We ran Boltzmann equation in PET-MAD, on a structure that the potential relaxed and DFT didn't on KMgAs (P4/nmm) (temperature: 300) and found that its mean lattice thermal conductivity at 300 K by the Boltzmann equation in a learned potential is 4.33 W/(m K), its lattice thermal conductivity in its best direction at 300 K by the Boltzmann equation in a learned potential is 5.60 W/(m K), its lattice thermal conductivity in its worst direction at 300 K by the Boltzmann equation in a learned potential is 1.81 W/(m K), its ratio of the best direction's lattice thermal conductivity to the worst's at 300 K by the Boltzmann equation in a learned potential is 3.09, its mean lattice thermal conductivity with one isotope of each element at 300 K by the Boltzmann equation in a learned potential is 4.40 W/(m K) and its mean width of the phonons, as a share of their frequency, at 300 K by the Boltzmann equation in a learned potential is 1.50 %. When LiCo4GaO8 (F-43m) (temperature: 300) is calculated with Boltzmann equation in PET-MAD, on a structure that the potential relaxed and DFT didn't, the mean lattice thermal conductivity at 300 K by the Boltzmann equation in a learned potential is 78.38 W/(m K), the lattice thermal conductivity in its best direction at 300 K by the Boltzmann equation in a learned potential is 78.38 W/(m K), the lattice thermal conductivity in its worst direction at 300 K by the Boltzmann equation in a learned potential is 78.38 W/(m K), the ratio of the best direction's lattice thermal conductivity to the worst's at 300 K by the Boltzmann equation in a learned potential is 1.00, the mean lattice thermal conductivity with one isotope of each element at 300 K by the Boltzmann equation in a learned potential is 79.56 W/(m K) and the mean width of the phonons, as a share of their frequency, at 300 K by the Boltzmann equation in a learned potential is 0.31 %. When ZnSiAs2 (I-42d) (temperature: 300) is calculated with Boltzmann equation in PET-MAD, on a structure that the potential relaxed and DFT didn't, the mean lattice thermal conductivity at 300 K by the Boltzmann equation in a learned potential is 24.47 W/(m K), the lattice thermal conductivity in its best direction at 300 K by the Boltzmann equation in a learned potential is 25.20 W/(m K), the lattice thermal conductivity in its worst direction at 300 K by the Boltzmann equation in a learned potential is 23.02 W/(m K), the ratio of the best direction's lattice thermal conductivity to the worst's at 300 K by the Boltzmann equation in a learned potential is 1.09, the mean lattice thermal conductivity with one isotope of each element at 300 K by the Boltzmann equation in a learned potential is 25.49 W/(m K) and the mean width of the phonons, as a share of their frequency, at 300 K by the Boltzmann equation in a learned potential is 0.47 %. Experiment gives it a thermal conductivity of 0.14 W/(cm K) (300 K). We ran Boltzmann equation in PET-MAD, on a structure that the potential relaxed and DFT didn't on CaMnAl2O6 (C2/m) (temperature: 300) and found that its mean lattice thermal conductivity at 300 K by the Boltzmann equation in a learned potential is 9.28 W/(m K), its lattice thermal conductivity in its best direction at 300 K by the Boltzmann equation in a learned potential is 11.20 W/(m K), its lattice thermal conductivity in its worst direction at 300 K by the Boltzmann equation in a learned potential is 5.87 W/(m K), its ratio of the best direction's lattice thermal conductivity to the worst's at 300 K by the Boltzmann equation in a learned potential is 1.91, its mean lattice thermal conductivity with one isotope of each element at 300 K by the Boltzmann equation in a learned potential is 9.33 W/(m K) and its mean width of the phonons, as a share of their frequency, at 300 K by the Boltzmann equation in a learned potential is 1.89 %. When KNbO2 (P-6m2) (temperature: 300) is calculated with Boltzmann equation in PET-MAD, on a structure that the potential relaxed and DFT didn't, the mean lattice thermal conductivity at 300 K by the Boltzmann equation in a learned potential is 30.80 W/(m K), the lattice thermal conductivity in its best direction at 300 K by the Boltzmann equation in a learned potential is 39.99 W/(m K), the lattice thermal conductivity in its worst direction at 300 K by the Boltzmann equation in a learned potential is 12.43 W/(m K), the ratio of the best direction's lattice thermal conductivity to the worst's at 300 K by the Boltzmann equation in a learned potential is 3.22, the mean lattice thermal conductivity with one isotope of each element at 300 K by the Boltzmann equation in a learned potential is 31.60 W/(m K) and the mean width of the phonons, as a share of their frequency, at 300 K by the Boltzmann equation in a learned potential is 0.63 %. When Ga2AlN3 (P3m1) (temperature: 300) is calculated with Boltzmann equation in PET-MAD, on a structure that the potential relaxed and DFT didn't, the mean lattice thermal conductivity at 300 K by the Boltzmann equation in a learned potential is 121.11 W/(m K), the lattice thermal conductivity in its best direction at 300 K by the Boltzmann equation in a learned potential is 141.31 W/(m K), the lattice thermal conductivity in its worst direction at 300 K by the Boltzmann equation in a learned potential is 80.70 W/(m K), the ratio of the best direction's lattice thermal conductivity to the worst's at 300 K by the Boltzmann equation in a learned potential is 1.75, the mean lattice thermal conductivity with one isotope of each element at 300 K by the Boltzmann equation in a learned potential is 138.43 W/(m K) and the mean width of the phonons, as a share of their frequency, at 300 K by the Boltzmann equation in a learned potential is 0.20 %. We ran Boltzmann equation in PET-MAD, on a structure that the potential relaxed and DFT didn't on Ca3HgO4 (P-3m1) (temperature: 300) and found that its mean lattice thermal conductivity at 300 K by the Boltzmann equation in a learned potential is 2.79 W/(m K), its mean lattice thermal conductivity with one isotope of each element at 300 K by the Boltzmann equation in a learned potential is 2.89 W/(m K), its mean width of the phonons, as a share of their frequency, at 300 K by the Boltzmann equation in a learned potential is 3.79 %, its share of the heat-carrying phonons' scattering that is by four-phonon collisions at 300 K by the Boltzmann equation in a learned potential is 9.2 % and its free path beyond which half of the heat is carried at 300 K by the Boltzmann equation in a learned potential is 4.3 nm. When La4Cu3MoO12 (Pmmn) (temperature: 300) is calculated with Boltzmann equation in PET-OMat, on a structure that the potential relaxed and DFT didn't, the mean lattice thermal conductivity at 300 K by the Boltzmann equation in a learned potential is 2.04 W/(m K), the lattice thermal conductivity in its best direction at 300 K by the Boltzmann equation in a learned potential is 2.25 W/(m K), the lattice thermal conductivity in its worst direction at 300 K by the Boltzmann equation in a learned potential is 1.84 W/(m K), the ratio of the best direction's lattice thermal conductivity to the worst's at 300 K by the Boltzmann equation in a learned potential is 1.22, the mean lattice thermal conductivity with one isotope of each element at 300 K by the Boltzmann equation in a learned potential is 2.06 W/(m K) and the mean width of the phonons, as a share of their frequency, at 300 K by the Boltzmann equation in a learned potential is 4.00 %. When Cs2TlGaTe4 (C2) (temperature: 300) is calculated with Boltzmann equation in PET-MAD, on a structure that the potential relaxed and DFT didn't, the mean lattice thermal conductivity at 300 K by the Boltzmann equation in a learned potential is 0.28 W/(m K), the lattice thermal conductivity in its best direction at 300 K by the Boltzmann equation in a learned potential is 0.42 W/(m K), the lattice thermal conductivity in its worst direction at 300 K by the Boltzmann equation in a learned potential is 0.19 W/(m K), the ratio of the best direction's lattice thermal conductivity to the worst's at 300 K by the Boltzmann equation in a learned potential is 2.18, the mean lattice thermal conductivity with one isotope of each element at 300 K by the Boltzmann equation in a learned potential is 0.28 W/(m K) and the mean width of the phonons, as a share of their frequency, at 300 K by the Boltzmann equation in a learned potential is 5.68 %. We ran Boltzmann equation in PET-MAD, on a structure that the potential relaxed and DFT didn't on Mg3Sb2 (Cmmm) (temperature: 300) and found that its mean lattice thermal conductivity at 300 K by the Boltzmann equation in a learned potential is 3.88 W/(m K), its lattice thermal conductivity in its best direction at 300 K by the Boltzmann equation in a learned potential is 5.54 W/(m K), its lattice thermal conductivity in its worst direction at 300 K by the Boltzmann equation in a learned potential is 3.02 W/(m K), its ratio of the best direction's lattice thermal conductivity to the worst's at 300 K by the Boltzmann equation in a learned potential is 1.83, its mean lattice thermal conductivity with one isotope of each element at 300 K by the Boltzmann equation in a learned potential is 3.91 W/(m K) and its mean width of the phonons, as a share of their frequency, at 300 K by the Boltzmann equation in a learned potential is 2.01 %. Experiment gives Mg3Sb2 (P-3m1) a thermal conductivity of 2.08 W/(m K) (295 K). We ran Boltzmann equation in PET-MAD, on a structure that the potential relaxed and DFT didn't on ZrSnO4 (P2/c) (temperature: 300, grain: 20) and found that its mean lattice thermal conductivity at 300 K by the Boltzmann equation in a learned potential is 11.86 W/(m K), its lattice thermal conductivity in its best direction at 300 K by the Boltzmann equation in a learned potential is 13.89 W/(m K), its lattice thermal conductivity in its worst direction at 300 K by the Boltzmann equation in a learned potential is 9.27 W/(m K), its ratio of the best direction's lattice thermal conductivity to the worst's at 300 K by the Boltzmann equation in a learned potential is 1.50, its mean lattice thermal conductivity with one isotope of each element at 300 K by the Boltzmann equation in a learned potential is 12.06 W/(m K) and its mean width of the phonons, as a share of their frequency, at 300 K by the Boltzmann equation in a learned potential is 1.34 %. We ran Boltzmann equation in PET-MAD, on a structure that the potential relaxed and DFT didn't on K6CaCl8 (Fm-3m) (temperature: 300) and found that its mean lattice thermal conductivity at 300 K by the Boltzmann equation in a learned potential is 1.40 W/(m K), its lattice thermal conductivity in its best direction at 300 K by the Boltzmann equation in a learned potential is 1.40 W/(m K), its lattice thermal conductivity in its worst direction at 300 K by the Boltzmann equation in a learned potential is 1.40 W/(m K), its ratio of the best direction's lattice thermal conductivity to the worst's at 300 K by the Boltzmann equation in a learned potential is 1.00, its mean lattice thermal conductivity with one isotope of each element at 300 K by the Boltzmann equation in a learned potential is 1.41 W/(m K) and its mean width of the phonons, as a share of their frequency, at 300 K by the Boltzmann equation in a learned potential is 3.73 %. When NaTa3Ir3CuSn2Sb2 (R3m) (temperature: 300) is calculated with Boltzmann equation in PET-MAD, on a structure that the potential relaxed and DFT didn't, the mean lattice thermal conductivity at 300 K by the Boltzmann equation in a learned potential is 4.65 W/(m K), the lattice thermal conductivity in its best direction at 300 K by the Boltzmann equation in a learned potential is 6.15 W/(m K), the lattice thermal conductivity in its worst direction at 300 K by the Boltzmann equation in a learned potential is 1.65 W/(m K), the ratio of the best direction's lattice thermal conductivity to the worst's at 300 K by the Boltzmann equation in a learned potential is 3.74, the mean lattice thermal conductivity with one isotope of each element at 300 K by the Boltzmann equation in a learned potential is 4.67 W/(m K) and the mean width of the phonons, as a share of their frequency, at 300 K by the Boltzmann equation in a learned potential is 0.87 %. We ran Boltzmann equation in PET-MAD, on a structure that the potential relaxed and DFT didn't on GaN (F-43m) (temperature: 300, grain: 20) and found that its mean lattice thermal conductivity at 300 K by the Boltzmann equation in a learned potential is 219.97 W/(m K), its lattice thermal conductivity in its best direction at 300 K by the Boltzmann equation in a learned potential is 219.97 W/(m K), its lattice thermal conductivity in its worst direction at 300 K by the Boltzmann equation in a learned potential is 219.97 W/(m K), its ratio of the best direction's lattice thermal conductivity to the worst's at 300 K by the Boltzmann equation in a learned potential is 1.00, its mean lattice thermal conductivity with one isotope of each element at 300 K by the Boltzmann equation in a learned potential is 319.56 W/(m K) and its mean width of the phonons, as a share of their frequency, at 300 K by the Boltzmann equation in a learned potential is 0.15 %. Measurements on GaN (hexagonal, P63mc) find a thermal conductivity of 210 W/(m K). We ran Boltzmann equation in PET-MAD, on a structure that the potential relaxed and DFT didn't on Mg2Be2Ta2O9 (P-3c1) (temperature: 300) and found that its mean lattice thermal conductivity at 300 K by the Boltzmann equation in a learned potential is 5.12 W/(m K), its mean lattice thermal conductivity with one isotope of each element at 300 K by the Boltzmann equation in a learned potential is 5.27 W/(m K), its mean width of the phonons, as a share of their frequency, at 300 K by the Boltzmann equation in a learned potential is 1.88 %, its share of the lattice thermal conductivity that is tunnelling between modes at 300 K by the Boltzmann equation in a learned potential is 11.84 %, its share of the heat-carrying phonons' scattering that is by four-phonon collisions at 300 K by the Boltzmann equation in a learned potential is 7.3 % and its free path beyond which half of the heat is carried at 300 K by the Boltzmann equation in a learned potential is 26.6 nm. We ran Boltzmann equation in PET-MAD, on a structure that the potential relaxed and DFT didn't on LaMoN3 (Pna2_1) (temperature: 300) and found that its mean lattice thermal conductivity at 300 K by the Boltzmann equation in a learned potential is 4.81 W/(m K), its lattice thermal conductivity in its best direction at 300 K by the Boltzmann equation in a learned potential is 5.28 W/(m K), its lattice thermal conductivity in its worst direction at 300 K by the Boltzmann equation in a learned potential is 3.98 W/(m K), its ratio of the best direction's lattice thermal conductivity to the worst's at 300 K by the Boltzmann equation in a learned potential is 1.33, its mean lattice thermal conductivity with one isotope of each element at 300 K by the Boltzmann equation in a learned potential is 4.83 W/(m K) and its mean width of the phonons, as a share of their frequency, at 300 K by the Boltzmann equation in a learned potential is 2.02 %. We ran Boltzmann equation in PET-MAD, on a structure that the potential relaxed and DFT didn't on KBaSr3MgAsTe4 (P4/nmm) (temperature: 300) and found that its mean lattice thermal conductivity at 300 K by the Boltzmann equation in a learned potential is 2.87 W/(m K), its lattice thermal conductivity in its best direction at 300 K by the Boltzmann equation in a learned potential is 3.78 W/(m K), its lattice thermal conductivity in its worst direction at 300 K by the Boltzmann equation in a learned potential is 1.06 W/(m K), its ratio of the best direction's lattice thermal conductivity to the worst's at 300 K by the Boltzmann equation in a learned potential is 3.56, its mean lattice thermal conductivity with one isotope of each element at 300 K by the Boltzmann equation in a learned potential is 2.92 W/(m K) and its mean width of the phonons, as a share of their frequency, at 300 K by the Boltzmann equation in a learned potential is 2.13 %. We ran Boltzmann equation in PET-MAD, on a structure that the potential relaxed and DFT didn't on Hf6O6N6Te (R-3) (temperature: 300) and found that its mean lattice thermal conductivity at 300 K by the Boltzmann equation in a learned potential is 7.08 W/(m K), its lattice thermal conductivity in its best direction at 300 K by the Boltzmann equation in a learned potential is 7.27 W/(m K), its lattice thermal conductivity in its worst direction at 300 K by the Boltzmann equation in a learned potential is 6.99 W/(m K), its ratio of the best direction's lattice thermal conductivity to the worst's at 300 K by the Boltzmann equation in a learned potential is 1.04, its mean lattice thermal conductivity with one isotope of each element at 300 K by the Boltzmann equation in a learned potential is 7.10 W/(m K) and its mean width of the phonons, as a share of their frequency, at 300 K by the Boltzmann equation in a learned potential is 2.02 %. When GaMoO3 (C2/m) (temperature: 300) is calculated with Boltzmann equation in PET-OMat, on a structure that the potential relaxed and DFT didn't, the mean lattice thermal conductivity at 300 K by the Boltzmann equation in a learned potential is 33.19 W/(m K), the lattice thermal conductivity in its best direction at 300 K by the Boltzmann equation in a learned potential is 47.26 W/(m K), the lattice thermal conductivity in its worst direction at 300 K by the Boltzmann equation in a learned potential is 23.25 W/(m K), the ratio of the best direction's lattice thermal conductivity to the worst's at 300 K by the Boltzmann equation in a learned potential is 2.03, the mean lattice thermal conductivity with one isotope of each element at 300 K by the Boltzmann equation in a learned potential is 34.71 W/(m K) and the mean width of the phonons, as a share of their frequency, at 300 K by the Boltzmann equation in a learned potential is 0.60 %. When Cd6TeO6F6 (R-3) (temperature: 300) is calculated with Boltzmann equation in PET-MAD, on a structure that the potential relaxed and DFT didn't, the mean lattice thermal conductivity at 300 K by the Boltzmann equation in a learned potential is 2.53 W/(m K), the lattice thermal conductivity in its best direction at 300 K by the Boltzmann equation in a learned potential is 2.71 W/(m K), the lattice thermal conductivity in its worst direction at 300 K by the Boltzmann equation in a learned potential is 2.18 W/(m K), the ratio of the best direction's lattice thermal conductivity to the worst's at 300 K by the Boltzmann equation in a learned potential is 1.24, the mean lattice thermal conductivity with one isotope of each element at 300 K by the Boltzmann equation in a learned potential is 2.54 W/(m K) and the mean width of the phonons, as a share of their frequency, at 300 K by the Boltzmann equation in a learned potential is 5.00 %. When Zn3As2 (Cmcm) (temperature: 300) is calculated with Boltzmann equation in PET-MAD, on a structure that the potential relaxed and DFT didn't, the mean lattice thermal conductivity at 300 K by the Boltzmann equation in a learned potential is 1.37 W/(m K), the lattice thermal conductivity in its best direction at 300 K by the Boltzmann equation in a learned potential is 1.92 W/(m K), the lattice thermal conductivity in its worst direction at 300 K by the Boltzmann equation in a learned potential is 0.97 W/(m K), the ratio of the best direction's lattice thermal conductivity to the worst's at 300 K by the Boltzmann equation in a learned potential is 1.97, the mean lattice thermal conductivity with one isotope of each element at 300 K by the Boltzmann equation in a learned potential is 1.38 W/(m K) and the mean width of the phonons, as a share of their frequency, at 300 K by the Boltzmann equation in a learned potential is 7.88 %. When Zn3As2 (phase not stated) is measured, the thermal conductivity is 2.2 W/(m K) (300 K). We ran Boltzmann equation in PET-MAD, on a structure that the potential relaxed and DFT didn't on RbAuAl2Te4 (C2/c) (temperature: 300) and found that its mean lattice thermal conductivity at 300 K by the Boltzmann equation in a learned potential is 0.24 W/(m K), its lattice thermal conductivity in its best direction at 300 K by the Boltzmann equation in a learned potential is 0.30 W/(m K), its lattice thermal conductivity in its worst direction at 300 K by the Boltzmann equation in a learned potential is 0.20 W/(m K), its ratio of the best direction's lattice thermal conductivity to the worst's at 300 K by the Boltzmann equation in a learned potential is 1.51, its mean lattice thermal conductivity with one isotope of each element at 300 K by the Boltzmann equation in a learned potential is 0.24 W/(m K) and its mean width of the phonons, as a share of their frequency, at 300 K by the Boltzmann equation in a learned potential is 3.81 %. When Sn8Ge (Immm) (temperature: 300) is calculated with Boltzmann equation in PET-MAD, on a structure that the potential relaxed and DFT didn't, the mean lattice thermal conductivity at 300 K by the Boltzmann equation in a learned potential is 3.59 W/(m K), the lattice thermal conductivity in its best direction at 300 K by the Boltzmann equation in a learned potential is 4.69 W/(m K), the lattice thermal conductivity in its worst direction at 300 K by the Boltzmann equation in a learned potential is 1.78 W/(m K), the ratio of the best direction's lattice thermal conductivity to the worst's at 300 K by the Boltzmann equation in a learned potential is 2.64, the mean lattice thermal conductivity with one isotope of each element at 300 K by the Boltzmann equation in a learned potential is 3.64 W/(m K) and the mean width of the phonons, as a share of their frequency, at 300 K by the Boltzmann equation in a learned potential is 1.37 %. We ran Boltzmann equation in PET-MAD, on a structure that the potential relaxed and DFT didn't on CdZnS2 (Pna2_1) (temperature: 300) and found that its mean lattice thermal conductivity at 300 K by the Boltzmann equation in a learned potential is 8.45 W/(m K), its lattice thermal conductivity in its best direction at 300 K by the Boltzmann equation in a learned potential is 9.24 W/(m K), its lattice thermal conductivity in its worst direction at 300 K by the Boltzmann equation in a learned potential is 7.49 W/(m K), its ratio of the best direction's lattice thermal conductivity to the worst's at 300 K by the Boltzmann equation in a learned potential is 1.23, its mean lattice thermal conductivity with one isotope of each element at 300 K by the Boltzmann equation in a learned potential is 8.83 W/(m K) and its mean width of the phonons, as a share of their frequency, at 300 K by the Boltzmann equation in a learned potential is 1.10 %.